Simulation summary

r²SCAN+rVV10 gives SnMoN2 (P-6m2) a density of 7.95 g/cm³, an energy above the convex hull of competing phases of 46 meV atom⁻¹, an energy of cohesion of 5.09 eV per atom and a DOS at E$_{F}$ of 0.19 per eV per atom.
r²SCAN+U predicts that CuNi$_{2}$CrO$_{6}$ (#141) has a magnetic moment per atom of 0.00 μ_B/atom.
r²SCAN predicts that PdHfO4 (Cmmm) has a formation enthalpy of -2.05 eV per atom.
r²SCAN predicts that CuHfO$_{3}$ (#9) has a formation enthalpy of -2.45 eV per atom.
Measurements on RuO2 (P42/mnm) find a volume of 10.45 Å³/atom (diffraction). r²SCAN predicts that ruthenium dioxide (#87) has a volume per atom of 13.2 Å3/atom.
r²SCAN+U+rVV10 gives NiSbO(PO4) (P-1) a magnetic moment per atom of 0.00 μ_B/atom.
r²SCAN+U gives TiIrSiO$_{6}$ (#102) a formation enthalpy of -2.36 eV per atom.
r²SCAN predicts that GeW$_{2}$O$_{6}$ (#14) has a density of 6.87 g/cm³, an energy above the convex hull of competing phases of 89 meV atom⁻¹, an energy of cohesion of 6.08 eV per atom and a DOS at E$_{F}$ of 0.17 per eV per atom.
PBEsol+DMFT at 600 K with a fixed double counting, paramagnetic gives CoMo$_{6}$Se$_{8}$ Chevrel phase (double counting: fixed, bands: pbesol, kelvin: 600) a paramagnetic DMFT band gap of 0.0 eV, a largest persistent on-site moment along one axis in the paramagnetic DMFT solution of 1.89 μB and a maximum instantaneous local moment along a single axis (DMFT) of 1.96 μB.
r²SCAN+DMFT at 600 K with a fixed double counting gives MnNbMo$_{6}$S$_{16}$ (#187) (double counting: fixed, bands: r2scan, kelvin: 600) a magnetic-ion share of the DMFT DOS at the gap edge where that share is smaller (0 if gapless or if a wide band sets the gap) of 0.00 %.
r²SCAN predicts that Co$_{2}$VAl (#225) has a bulk modulus B of 206 GPa.
r²SCAN+U predicts that the (100) surface of NaCr2OF5 (Pmc21) has a VBM depth below vacuum of 7.86 eV.
r²SCAN+U gives CuNb2O6 (Pbcn) a site magnetic moment (max.) of 0.74 μB, a μ$_{0M}$ of 0.00 T and an E(lowest non-FM order) − E(FM) of -3 meV per magnetic atom.
r²SCAN gives the (10$\bar{1}$) surface of Mg$_{3}$MoN$_{4}$ (#13) a VBM depth below vacuum of 4.53 eV.
r²SCAN+U gives Ti3RuO8 (Cm) a bulk modulus B of 236 GPa.
r²SCAN+rVV10 gives Zn3HfS5 (Pmma) a formation enthalpy of -1.19 eV per atom.
r²SCAN predicts that GeNbO4 (P1) has a formation enthalpy of -2.27 eV per atom.
r²SCAN predicts that MgTi$_{3}$O$_{6}$ (#146) has a bulk modulus B of 206 GPa.
r²SCAN predicts that Sr$_{2}$Pd$_{2}$O$_{5}$ (#11) has a formation enthalpy of -1.69 eV per atom.
r²SCAN predicts that Ni$_{3}$Ga$_{3}$Sn$_{4}$ (#229) has a modulus of rigidity of 16 GPa and a Young's modulus of 46 GPa.
r²SCAN predicts that SrPrEuNbO$_{6}$ (#2) (remark: 4f moments left out) has a magnetic moment per atom of 0.00 μ_B/atom.
r²SCAN+rVV10 predicts that LaCuSiTe$_{4}$ (#34) has a calculated direct band gap of 1.00 eV.
r²SCAN+rVV10 gives LaVS$_{4}$ (#1) a density of 4.01 g/cm³, an energy above the convex hull of competing phases of 63 meV atom⁻¹, an energy of cohesion of 5.14 eV per atom and a DOS at E$_{F}$ of 0.09 per eV per atom.
r²SCAN gives Nb3O (R-3c) a density of 8.22 g/cm³, an energy above the convex hull of competing phases of 142 meV atom⁻¹, an energy of cohesion of 6.50 eV per atom and a DOS at E$_{F}$ of 0.62 per eV per atom.
r²SCAN gives AgCu$_{3}$Ni$_{2}$Ge$_{2}$S$_{8}$ (#3) a volume per atom of 18.7 Å3/atom.
r²SCAN+U predicts that La$_{5}$V$_{2}$O$_{12}$ (#5) has a density of 5.73 g/cm³ and an energy above the convex hull of competing phases of 26 meV atom⁻¹.
r²SCAN gives Ti$_{3}$Ag$_{2}$Ge$_{3}$ (#59) a density of 7.24 g/cm³, an energy above the convex hull of competing phases of 62 meV atom⁻¹, an energy of cohesion of 4.36 eV per atom and a DOS at E$_{F}$ of 0.38 per eV per atom.
r²SCAN+rVV10 gives CuNbO$_{2}$(CO$_{3}$) (#4) a calculated bandgap of 1.12 eV.
r²SCAN+rVV10 predicts that NiIn$_{2}$Te$_{4}$ (#166) has a density of 6.04 g/cm³, an energy above the convex hull of competing phases of 47 meV atom⁻¹ and an energy of cohesion of 3.20 eV per atom.
r²SCAN+U gives InCrMo$_{2}$O$_{6}$ (#146) a magnetic moment per atom of 0.30 μ_B/atom.
r²SCAN+rVV10 predicts that potassium permanganate (#62) has a magnetic moment per atom of 0.00 μ_B/atom.
r²SCAN gives aluminum monoxycarbide (#33) a modulus of rigidity of 92 GPa and a Young's modulus of 233 GPa.